Computed values

With DFT-r2SCAN, we obtain for Ta2O5 (space group Cmmm) an atomic volume of 14 Å^3/atom. Measurements on Ta2O5 (Pmmm) find a volume of 12.73 Å³/atom (diffraction).

Calculations on wurtzite AlN (under uniaxial strain of -2.25% in the [112̄0] direction) with DFT-PBE yield an average lateral strain of 0.528 %.

With DFT-r2SCAN, we obtain for pyrochlore Pb2Ta2O7 (space group Fd-3m) a computed direct band gap of 1.869 eV.

Calculations on PdPtGeSi (space group Pm, monoclinic) (uniaxially strained by -3.6% along [001], zero transverse strain) with MACE-MPA-0 (machine-learned potential) yield a strain energy of 16.48 meV/atom and an axial stress under uniaxial loading (tensile positive) of -9.905 GPa.